DFT results

rutile VO2 (space group P42/mnm), +2% uniaxial strain along [110], other dimensions held / DFT (PBEsol) (remark: without LO-TO splitting) / top optical phonon: 673 cm⁻¹ [expt.: unstrained VO2 (low-temperature phase, P21/c): highest zone-centre phonon = 710 cm⁻¹ (infrared-active, E perpendicular to a_m, infrared spectroscopy)]
AlLaPAs (space group No. 160), at the lattice parameters of TlAlPAs / DFT (PBEsol) (remark: without LO-TO splitting) / top optical phonon: 481 cm⁻¹
Pt3TeS5 (space group No. 8), uniaxial strain ε = +3% along [010] / r2SCAN+D3(BJ) (remark: without LO-TO splitting) / top optical phonon: 358 cm⁻¹
MgYPt2 (space group Fm-3m) / DFT (PBEsol) (remark: without LO-TO splitting) / top optical phonon: 245 cm⁻¹
AgCd2AlTe4 (space group I-42m) / DFT (PBEsol) (remark: without LO-TO splitting) / top optical phonon: 296 cm⁻¹
Ca2RbCl5 (space group No. 71), at 6 GPa / DFT (PBEsol) (remark: without LO-TO splitting) / top optical phonon: 321 cm⁻¹
ReMoS3Te (space group No. 156) / rVV10 (remark: without LO-TO splitting) / top optical phonon: 429 cm⁻¹
Si6GeC5 (space group No. 157), [1-100]–[0001] shear strain: +3% / DFT (PBEsol) (remark: without LO-TO splitting) / top optical phonon: 807 cm⁻¹
ordered Cd0.4Zn0.6Te (space group No. 160) / r2SCAN meta-GGA (remark: without LO-TO splitting) / top optical phonon: 192 cm⁻¹
ordered Sn0.125Ge0.75Si0.125 (space group No. 82) / DFT (PBEsol) (remark: without LO-TO splitting) / top optical phonon: 363 cm⁻¹
ZnZrSb2 (space group No. 38) / PET-OMat-S (machine-learned potential) (remark: without LO-TO splitting) / top optical phonon: 196 cm⁻¹
copper zinc tin sulphide (space group No. 111), (001)-plane biaxial strain: -3.6% / PET-OMAD-S (machine-learned potential) (remark: without LO-TO splitting) / top optical phonon: 338 cm⁻¹ [expt.: unstrained Cu2ZnSnS4 (I-4): highest zone-centre phonon = 352 cm⁻¹ (single crystal, polarised Raman scattering)]
AlGa2InAs4 (space group No. 38), uniaxial strain ε = -1% along [100] / HSE06 hybrid DFT (remark: without LO-TO splitting) / top optical phonon: 358 cm⁻¹
CdRb2F2I2 (space group No. 139), (001) in-plane biaxial strain of -1.5%, no out-of-plane cell relaxation / SOGGA (remark: without LO-TO splitting) / top optical phonon: 250 cm⁻¹
sodium magnesium orthophosphate (space group No. 82), at 20 GPa / PET-OMat-S (machine-learned potential) (remark: without LO-TO splitting) / top optical phonon: 1085 cm⁻¹
HgBa2O2Br2 (space group No. 12), uniaxial strain ε = +1.2% along [001] / r2SCAN+D4 (remark: without LO-TO splitting) / top optical phonon: 586 cm⁻¹
SrCaO4 (space group C2) / PET-MAD-S 1.6 (machine-learned potential) (remark: without LO-TO splitting) / top optical phonon: 884 cm⁻¹
zirconium disulphide (space group No. 186), uniaxial strain ε = +1% along [11-20] / PET-OMat-S+D3(BJ) (machine-learned potential) (remark: without LO-TO splitting) / top optical phonon: 345 cm⁻¹ [expt.: unstrained ZrS2 (P-3m1): highest zone-centre phonon = 335 cm⁻¹ (Raman at room temperature)]
BeNaRb2F6 (space group No. 225) / r2SCAN meta-GGA (remark: without LO-TO splitting) / top optical phonon: 436 cm⁻¹
LaLi2NaP2 (space group No. 164) / PET-OMat-S+D3(BJ) (machine-learned potential) (remark: without LO-TO splitting) / top optical phonon: 414 cm⁻¹
RhScS (space group No. 216) / MACE-MPA-0 (machine-learned potential) (remark: without LO-TO splitting) / top optical phonon: 175 cm⁻¹
WFeB4 (space group No. 71) / PET-OMat-S (machine-learned potential) (remark: without LO-TO splitting) / top optical phonon: 885 cm⁻¹
YLaMg4 (space group No. 216) / r2SCAN meta-GGA (remark: without LO-TO splitting) / top optical phonon: 318 cm⁻¹
SnCdPbS3 (space group No. 156), (0001)-plane biaxial strain: -1.5% / r2SCAN meta-GGA (remark: without LO-TO splitting) / top optical phonon: 255 cm⁻¹